First-principles data

compound & symmetry & case & functional & remark & result & measured \\
\hline
scheelite-type barium tungstate & No. 88 & Bi on the W site, 1/4 substitution & BEEF-vdW & - & net spin moment of the cell 1 μB; largest spin moment on one atom 0.209 μB & - \\
Ag2Al2Cu3 & No. 160 & neutral Ag vacancy (next to 9 Ag and 3 Cu), 28-atom cell, chemical potentials of the pure elements & vdW-DF3-opt2 & doubtful: it includes the strain energy of another functional's geometry & defect formation energy 0.80 eV & - \\
La3Sn2Zn2 & No. 71 & neutral interstitial O atom, 35-atom cell, chemical potentials of the pure elements & HSE06 & doubtful: it includes the strain energy of another functional's geometry & defect formation energy -4.59 eV & - \\
ordered TiSnS0.5Se3.5 & No. 156 & neutral Sn vacancy (site 1 of 2), 36-atom cell, chemical potentials of the pure elements & rVV10 & - & defect formation energy 3.48 eV & - \\
HfSnSe4 & P21/m & sheet, 1 layer & HSEsol & - & ionization energy 6.38 eV & - \\
ordered GeS0.5Se0.5 & No. 156 & Cl on the S site (site 1 of 3), 1/12 substitution & N12 & - & computed widest gap near the Fermi level 0.291 eV; computed gap between filled and empty levels 0.000 eV & undoped GeS0.5Se0.5 (alloy, Pnma): band gap 1.28 eV (optical absorption) \\
ordered Mg0.5Zn0.5Se0.75Te0.25(010) surface & No. 8 & film thickness 6.3 Å & HSE06 & - & computed smallest direct gap 3.138 eV & - \\
Al2C3N3Zr8 & No. 164 & P on the C site (site 1 of 2), 1/9 substitution & LDA & - & density of states within about 0.4 eV of the Fermi level 0.312 states/eV per atom & - \\
HfTa2C2 & Immm & - & PBEsol & - & volume 13.5 Å³/atom & - \\
Co2ScTi & - & (110)-oriented film, around 8 Å in thickness & r2SCAN & doubtful & density of states within about 0.2 eV of the Fermi level 0.643 states/eV per atom; spin polarisation near the Fermi level -17.22 %; largest spin moment on one atom 1.079 μB & - \\
MgPdSrZn & No. 160 & neutral Pd antisite on the Mg site, simulation box of 32 atoms & r2SCAN & - & mean outward shift of the defect site's first shell of neighbours -0.033 Å; largest shift of a host atom 0.114 Å & - \\
ordered InP0.75As0.25(11-20) surface & No. 156 & film thickness 10.5 Å & r2SCAN & - & ionization energy 5.44 eV & - \\
MgLa2ZrO6 & P21/c & (010) surface, 8.6 Å film & TM & doubtful: it includes the strain energy of another functional's geometry & surface energy 1.35 J/m2 & - \\
tetragonal copper cadmium germanium selenide(100) surface & - & film thickness 5.7 Å & PBEsol & - & surface energy 0.66 J/m2 & - \\
Ca3Ga2O6 & No. 139 & - & r2SCAN+D3(BJ)-ATM & - & computed band gap 2.28 eV & - \\
CdSnAs2 & P-4m2 & neutral Cd vacancy, 32-atom cell & HSEsol & - & net spin moment of the cell 0.000 μB; largest spin moment on one atom 0.000 μB & - \\
Mo5Ta(10-10) surface & No. 164 & film thickness 3.9 Å & r2SCAN & - & mean distance to the nearest neighbour 2.447 Å; distance between the film's outermost nuclei 2.256 Å; shortest distance between two atoms 2.318 Å & - \\
InS3Si & No. 162 & - & HSE06+D3 & - & elastic constant C44 3.29 GPa; Poisson's ratio (Hill average) 0.268 & - \\
Zr2TiIr2In3 & Amm2 & Ta substituting for Zr, 1 in 6 & r2SCAN & - & density of states within about 0.4 eV of the Fermi level 0.422 states/eV per atom & - \\
IrSb5Zr10 & No. 5 & Ta on the Zr site (site 4 of 6), 1/20 substitution & r2SCAN & - & lattice constant a 12.42 Å; lattice constant b 11.14 Å; lattice constant c 5.585 Å; mean distance from the doped site to its 15 nearest neighbours 3.272 Å; change in volume per atom -0.884 % & - \\
GaHf2Zn2 & No. 127 & - & SevenNet-l3i5 (machine-learned potential) & - & energy of formation -0.28 eV/atom & - \\
ordered Hf0.5Zr0.25Ti0.25O2 & No. 111 & Nb on the Ti site, 1/4 substitution & SCAN+rVV10 & - & net spin moment of the cell 1 μB; largest spin moment on one atom 0.760 μB & - \\
CaCdPd & No. 62 & neutral Ca vacancy, simulation box of 24 atoms & r2SCAN+D3(BJ) & - & density of states within about 0.4 eV of the Fermi level 0.378 states/eV per atom & - \\
CrMg2S8Y3 & No. 166 & Br on the S site (next to 1 Mg and 3 Y), 1/16 substitution & r2SCAN+rVV10 & - & net spin moment of the cell 7 μB; largest spin moment on one atom 3.367 μB & - \\
Pd5Ni & C2/m & - & r2SCAN & - & net moment 0.46 μB/atom & - \\
ordered Sn0.5Ge0.25Si0.25O2 & No. 44 & - & PBEsol & - & hole mass (harmonic mean over directions) 1.366 m_e; shear modulus (Hill average) 97.64 GPa; Young's modulus (Hill average) 253.3 GPa; Poisson's ratio (Hill average) 0.297; longitudinal speed of sound in a polycrystal 7.390 km/s & - \\
Ca4MgTe5 & No. 166 & neutral Ca vacancy (site 2 of 2), simulation box of 30 atoms & r2SCAN & - & mean outward shift of the defect site's first shell of neighbours 0.027 Å; largest shift of a host atom 0.105 Å & - \\
GaGeMg2 & No. 11 & neutral Ge vacancy, simulation box of 32 atoms & r2SCAN+rVV10 & - & density of states within about 0.4 eV of the Fermi level 0.240 states/eV per atom & - \\
In3Pt2 & No. 164 & Hg on the In site (11-fold site), 1/18 substitution & r2SCAN & - & lattice constant a 4.562 Å; lattice constant c 5.585 Å; mean distance from the doped site to its 11 nearest neighbours 3.038 Å; change in volume per atom 0.064 % & - \\
AuFe2Pt & No. 123 & - & rMS-RPBEl & - & density of states within about 0.2 eV of the Fermi level 0.621 states/eV per atom; mean Fermi velocity 4.544 10⁵ m/s; spin polarisation near the Fermi level -52.89 %; largest spin moment on one atom 3.053 μB & - \\
PbCd3Se2Te2 & Pmm2 & - & r2SCAN & doubtful & hole mass (harmonic mean over directions) 1.267 m_e & - \\
Al5Sb3Te3 & No. 25 & neutral Al vacancy (next to 4 Sb), simulation box of 44 atoms & HSE06 & - & computed widest gap near the Fermi level 1.312 eV; computed gap between filled and empty levels 0.000 eV & - \\